First-principles data

We ran DFT-r2SCAN on CaLuSe2 (R-3m) and found that its electron-phonon resistivity at 300 K is 24.6 uOhm cm. We ran rMS-RPBEl on InScN (R-3m, rhombohedral) (remark: doubtful: it includes the strain energy of another functional's geometry) and found that its ΔEf is -0.81 eV atom⁻¹. We ran rSCAN on ZnPdRhMg (F-43m, cubic) and found that its electronic DOS in a window of about ±0.2 eV centered on the Fermi energy is 0.292 states/eV per atom and its Fermi-surface average of vF is 6.946 10⁵ m/s. We ran DFT-r2SCAN on TiSi3O8 (Pmmm, orthorhombic) and found that its ΔEf is -2.92 eV atom⁻¹. We ran DFT-PBEsol on NaSbTe2 (R3m, rhombohedral) and found that its Debye temperature ΘD from the average sound velocity is 171.7 K. When NiCo2Ge2 (R3m, rhombohedral) is calculated with DFT-r2SCAN, the unit cell dimension a is 3.879 Å, the length of lattice vector c is 13.54 Å, the calculated density is 9.086 g cm⁻³, the average distance from each atom to its closest neighbor is 2.350 Å, the shortest bond length from Co to its first coordination sphere is 2.321 Å and the longest Co–neighbour distance in the first coordination sphere is 3.039 Å. When Al3AsSb2 (P3m1, trigonal) (at 2 GPa) is calculated with DD-PBE0, the calculated lowest direct band-gap energy E_dir is 0.941 eV. We ran DFT-r2SCAN on ilmenite-type MgSiO3 (+4.5% uniaxial strain along [0001]) (remark: without LO-TO splitting) and found that its maximum zone-center phonon frequency (no LO-TO splitting) is 768 cm^-1. When unstrained MgSiO3 (R-3) is measured, the highest zone-centre phonon is 802 cm⁻¹ (powder, 293 K, Raman spectroscopy). We ran r2SCAN+D3(BJ) on Sc2Bi2SrO7 (R32, rhombohedral) and found that its ΔEf is -2.53 eV atom⁻¹. When SrSnO3 (R-3c) is calculated with DFT-PBEsol, the ΔEf is -2.32 eV atom⁻¹. We ran r2SCAN+SOC on Ga3RuMg3Ge2 (P-62m, hexagonal) and found that its cell volume per atom is 17.2 Å³/atom. When Au2SbCuIn2 (P-4m2) is calculated with r2SCAN+SOC, the electronic DOS in a window of about ±0.2 eV centered on the Fermi energy is 0.313 states/eV per atom. We ran MACE-MPA-0 (machine-learned potential) on GaAg2Ca3 (P4/mmm, tetragonal) (remark: without LO-TO splitting) and found that its maximum zone-center phonon frequency (no LO-TO splitting) is 159 cm^-1. When Na2CsH3 (Immm, orthorhombic) is calculated with AFQMC, the cohesive energy is 1.968 eV atom⁻¹. When CsFr2HF2 (C2/m, monoclinic) is calculated with DFT-HSE06 (remark: doubtful: it includes the strain energy of another functional's geometry), the mixing enthalpy with respect to P-3m1 Fr3HF2 and P-3m1 Cs3HF2 is 1.730 meV atom⁻¹. We ran DFT-PBEsol on ordered Sr2.5Ca0.5GeO (I4/mmm, tetragonal) and found that its bulk modulus K is 52 GPa. We ran DFT-r2SCAN on Pb2SiO4 (I4/mmm, tetragonal) and found that its calculated lowest direct band-gap energy E_dir is 2.535 eV. We ran PET-OMAD-S (machine-learned potential) on Ca2PBr (R-3m, rhombohedral) and found that its bulk modulus K is 36 GPa. We ran PET-OMAD-S (machine-learned potential) on ordered Zn0.5Cd0.25Hg0.25S0.75Se0.25 (Pm, monoclinic) and found that its lowest zone-center optical phonon frequency (negative if imaginary) is 26.96 cm^-1. We ran DFT-r2SCAN on Ti3NbCo4Ni2Al2 (Cm) (remark: doubtful: the cell and its end members may not have kept one structure) and found that its mixing enthalpy with respect to Cmmm Ti2Co2NiAl and Cmmm Nb2Co2NiAl is 17.38 meV atom⁻¹. When B5N2P2As (Imm2, orthorhombic) is calculated with MACE-MPA-0 (machine-learned potential) (remark: doubtful: it relaxed to a cell whose proportions differ from the given one's by over 8%), the Debye temperature ΘD from the average sound velocity is 919.8 K. We ran PET-MAD-S 1.6 (machine-learned potential) on LiK2As (R3m, rhombohedral) and found that its G_Hill is 9.19 GPa, its Hill Young's modulus EH is 22.28 GPa, its second-order elastic constant C11 is 39.12 GPa, its second-order elastic constant C12 is 13.03 GPa, its second-order elastic constant C13 is 5.15 GPa and its second-order elastic constant C33 is 12.39 GPa. When Mg3IrAu2 (P4/mmm) is calculated with vdW-DF-cx, the cell volume per atom is 16.5 Å³/atom. When LiZn2ScSe4 (I-42m) (at 1.5 GPa) is calculated with PET-OMat-S (machine-learned potential) (remark: without LO-TO splitting), the maximum zone-center phonon frequency (no LO-TO splitting) is 358 cm^-1. When NiSr2BaSi2O8 (P-3m1, trigonal) is calculated with rigid-ion Morse (force field), the second-order elastic constant C44 is 40.83 GPa, the isotropic Poisson ratio (VRH) is 0.273, the speed of sound (longitudinal, polycrystalline) is 5.697 km/s, the speed of sound (shear waves, polycrystal) is 3.184 km/s and the Debye temperature ΘD from the average sound velocity is 443.3 K. We ran optB88-vdW on SnSe (P3m1, trigonal) (remark: doubtful: it relaxed to a cell whose proportions differ from the given one's by over 8%) and found that its calculated energy gap is 0.00 eV. In experiments on SnSe (orthorhombic distorted rocksalt), the band gap is 0.9 eV. We ran vdW-DF2 on tetradymite (Bi2Te2S) (remark: without LO-TO splitting) and found that its maximum zone-center phonon frequency (no LO-TO splitting) is 176 cm^-1. We ran HSEsol on K4Sr4AsPBi2 (I4mm) and found that its cell volume per atom is 40.2 Å³/atom. We ran HISS on In4Al3NP6 (R3m) and found that its calculated energy gap is 0.81 eV. We ran DFT-HSE06 on Ag3Lu2Ba (P4/mmm, tetragonal) and found that its ΔEf is -0.25 eV atom⁻¹. We ran DFT-PBEsol on ordered In0.25Al0.75P0.25As0.75 (Pmm2, orthorhombic) (-3% uniaxial strain along [010]) and found that its calculated lowest direct band-gap energy E_dir is 1.028 eV. When MgSr5O6 (C2/m, monoclinic) (+3% biaxial strain in the (100) plane) is calculated with r2SCAN+D3(BJ)-ATM, the lowest zone-center optical phonon frequency (negative if imaginary) is -125.3 cm^-1, the mean electronic dielectric constant ε∞ is 3.534 and the direction-averaged n(0) is 1.880.